Ni$_{2}$TiO$_{4}$ (space group Fd$\bar{3}$m) by WC -> conduction-band effective mass 2.58 m₀
PbMgSSe (space group P3m1) by LDA -> conduction-band effective mass 0.41 m₀
ordered In$_{0.25}$Ga$_{0.25}$Al$_{0.5}$Sb (space group Pmm2), pressure: 4 GPa by GGA-PBEsol -> conduction-band effective mass 0.13 m₀
Rb$_{2}$PtC$_{2}$ (space group P$\bar{3}$m1), with the lattice vectors of K$_{2}$PtC$_{2}$ by LDA -> conduction-band effective mass 0.28 m₀
ScCu2GaO4 (space group C2/m) by GGA-PBEsol -> conduction-band effective mass 0.48 m₀
YSc2In3N6 (space group Imm2) by r²SCAN -> conduction-band effective mass 0.32 m₀
ordered Mg$_{0.4}$Zn$_{0.6}$O (space group Cm), (001) in-plane biaxial strain of -1% by GGA-PBE -> conduction-band effective mass 0.24 m₀
ordered Cd$_{0.5}$Mg$_{0.5}$S$_{0.5}$Te$_{0.5}$ (space group R3m) by TPSS -> conduction-band effective mass 0.16 m₀
Ba$_{2}$Hf$_{7}$S$_{16}$ (space group R$\bar{3}$) by LDA -> conduction-band effective mass 1.64 m₀
ordered Cd$_{0.5}$Zn$_{0.5}$MoO$_{4}$ (space group P2), (100) in-plane biaxial strain of +0.8% by GGA-PBE -> conduction-band effective mass 1.50 m₀
cubic perovskite TlGeI$_{3}$ by TPSS -> conduction-band effective mass 0.08 m₀
ordered Cd$_{0.5}$Zn$_{0.5}$S (space group P6$_{3}$mc), (10$\bar{1}$0) in-plane biaxial strain of +2% by WC -> conduction-band effective mass 0.13 m₀
monoclinic NiP2 (space group C2/c) by r²SCAN -> conduction-band effective mass 0.19 m₀
ordered Ba$_{0.5}$Sr$_{0.5}$Zr$_{0.5}$Ti$_{0.5}$O$_{3}$ (space group Pmm2) by GGA-PBEsol (remark: doubtful: the result may have an error that comes from the set-up or the analysis) -> conduction-band effective mass 0.62 m₀
ordered InSe$_{0.75}$S$_{0.25}$ (space group P3m1) by PBE+D3(BJ) -> conduction-band effective mass 0.08 m₀
Ga$_{4}$Al$_{2}$PAs$_{5}$ (space group Cm), (100) in-plane biaxial strain of -1.5% by r²SCAN -> conduction-band effective mass 0.17 m₀
ordered Hg$_{0.25}$Zn$_{0.75}$S (space group P3m1), [1$\bar{1}$00], [11$\bar{2}$0] shear strain component = +2.25% by GGA-PBEsol -> conduction-band effective mass 0.12 m₀
Cs$_{2}$AgSbCl$_{6}$ double perovskite, (110) in-plane biaxial strain of +1% by LDA (remark: doubtful) -> conduction-band effective mass 0.34 m₀
ordered ZnGe$_{0.5}$Si$_{0.5}$N$_{2}$ (space group Pc), uniaxial strain ε = -1.5% along [001] by LDA -> conduction-band effective mass 0.27 m₀
Ba$_{3}$Ti$_{2}$O$_{7}$ (space group Fmm2), (001) in-plane biaxial strain of +2% by GGA-PBEsol -> conduction-band effective mass 1.00 m₀
Sr2ZrSnO6 (space group I4/m), +1.5% biaxial strain in the (001) plane, other dimensions held by r²SCAN -> conduction-band effective mass 0.51 m₀
NaBaZrBiO$_{6}$ (space group F$\bar{4}$3m), (001) in-plane biaxial strain of -0.5% by GGA-PBEsol (remark: doubtful) -> conduction-band effective mass 0.34 m₀
SrTiO$_{3}$ (space group Imma), (001) in-plane biaxial strain of -0.8% by GGA-PBE -> conduction-band effective mass 0.63 m₀; vs experimental value: SrTiO3 (Pm-3m): electron mass = 1.8 mₑ (roughly, a density-of-states mass, at light doping, below 9 K, from the electronic specific heat, on Nb-doped single crystals)
ordered SrS$_{0.25}$Se$_{0.75}$ (space group R$\bar{3}$m), uniaxial strain ε = +0.5% along [11$\bar{2}$0] by GGA-PBE (remark: doubtful) -> conduction-band effective mass 0.40 m₀
Ge$_{2}$CO$_{2}$ (space group I$\bar{4}$m2) by revPBE+D3(BJ) -> conduction-band effective mass 0.28 m₀
GeSi$_{11}$ (space group R3) by GFN1-xTB (tight binding) -> conduction-band effective mass 0.34 m₀
In$_{3}$Ga$_{2}$AlP$_{6}$ (space group P3m1) by GGA-PBE -> conduction-band effective mass 0.09 m₀
Ga2AlPAs2 (space group I-4m2) by PBE+D3(BJ) -> conduction-band effective mass 0.08 m₀
Ba$_{2}$TiSnO$_{6}$ (space group Fm$\bar{3}$m) by GGA-PBEsol -> conduction-band effective mass 0.47 m₀
BaTi$_{2}$O$_{5}$ (space group C2/m), (001) in-plane biaxial strain of +3% by GGA-PBE -> conduction-band effective mass 0.98 m₀
ordered Ti$_{0.5}$Zr$_{0.5}$O$_{2}$ (space group Pc) by r²SCAN (remark: doubtful) -> conduction-band effective mass 1.91 m₀
Ba$_{2}$ZrPbO$_{6}$ (space group Fm$\bar{3}$m), (111) in-plane biaxial strain of +0.75% by r2SCAN+rVV10 -> conduction-band effective mass 0.37 m₀